DFT results

Zn5S3SeTe [Imm2] was studied in Stillinger-Weber (force field), where its polycrystalline shear modulus in the Voigt-Reuss-Hill approximation equals 31.47 GPa, its Young's modulus (Voigt–Reuss–Hill average) equals 84.50 GPa, its VRH Poisson's ratio equals 0.342, its longitudinal wave velocity of the polycrystalline aggregate equals 5.298 km/s, its aggregate shear-wave velocity V_S equals 2.594 km/s and its θ_D^el equals 307.9 K. BiKSTe [R3m] was studied in PET-OMat-S+D3(BJ) (machine-learned potential), where its polycrystalline shear modulus in the Voigt-Reuss-Hill approximation equals 19.08 GPa, its Young's modulus (Voigt–Reuss–Hill average) equals 48.27 GPa, its elastic constant C11 equals 63.70 GPa, its elastic constant C12 equals 18.80 GPa, its elastic constant C13 equals 23.39 GPa and its elastic constant C33 equals 49.98 GPa. Within PET-MAD-S 1.6 (machine-learned potential), CuMoHf2 [P4/mmm] is found to have a polycrystalline shear modulus in the Voigt-Reuss-Hill approximation of 50.44 GPa, a Young's modulus (Voigt–Reuss–Hill average) of 133.4 GPa, an elastic constant C11 of 192.4 GPa, an elastic constant C12 of 118.1 GPa, an elastic constant C13 of 82.36 GPa and an elastic constant C33 of 184.0 GPa. When HfO2 (P21/c) is measured, the shear modulus is 109.2 GPa (powder, sonic resonance at room temperature), the Young's modulus is 240 GPa (monoclinic, 298 K) and the Debye temperature is 484 K (polycrystal, from elastic constants, from sonic-resonance elastic moduli). When HfO2 (phase not stated) is measured, the Poisson's ratio is 0.25 (bulk value). Within PET-OMAD-S (machine-learned potential), monoclinic HfO2 is found to have a polycrystalline shear modulus in the Voigt-Reuss-Hill approximation of 100.3 GPa, a Young's modulus (Voigt–Reuss–Hill average) of 257.0 GPa, a VRH Poisson's ratio of 0.281, a longitudinal wave velocity of the polycrystalline aggregate of 5.656 km/s, an aggregate shear-wave velocity V_S of 3.123 km/s and a θ_D^el of 461.4 K. Within PBEsol, PbLiNO [R3m] is found to have a polycrystalline shear modulus in the Voigt-Reuss-Hill approximation of 29.68 GPa, a Young's modulus (Voigt–Reuss–Hill average) of 77.91 GPa, an elastic constant C11 of 151.9 GPa, an elastic constant C12 of 58.84 GPa, an elastic constant C13 of 32.62 GPa and an elastic constant C33 of 96.14 GPa. antifluorite SnCa2 was studied in PET-OMAD-S (machine-learned potential), where its polycrystalline shear modulus in the Voigt-Reuss-Hill approximation equals 14.84 GPa, its Young's modulus (Voigt–Reuss–Hill average) equals 39.83 GPa, its elastic constant C11 equals 64.69 GPa, its elastic constant C12 equals 30.76 GPa, its elastic constant C44 equals 13.57 GPa and its VRH Poisson's ratio equals 0.342. Within PET-OMAD-S (machine-learned potential), ordered Li3Sb0.5As0.5 [P4/nmm] ((2,2) superlattice) is found to have a polycrystalline shear modulus in the Voigt-Reuss-Hill approximation of 24.67 GPa, a Young's modulus (Voigt–Reuss–Hill average) of 59.87 GPa, a VRH Poisson's ratio of 0.214, a longitudinal wave velocity of the polycrystalline aggregate of 4.618 km/s, an aggregate shear-wave velocity V_S of 2.787 km/s and a θ_D^el of 367.3 K. Al3P2As [P3m1] was studied in PET-OMat-S (machine-learned potential), where its polycrystalline shear modulus in the Voigt-Reuss-Hill approximation equals 44.13 GPa, its Young's modulus (Voigt–Reuss–Hill average) equals 111.1 GPa, its elastic constant C11 equals 143.6 GPa, its elastic constant C12 equals 47.72 GPa, its elastic constant C13 equals 38.39 GPa and its elastic constant C33 equals 153.5 GPa.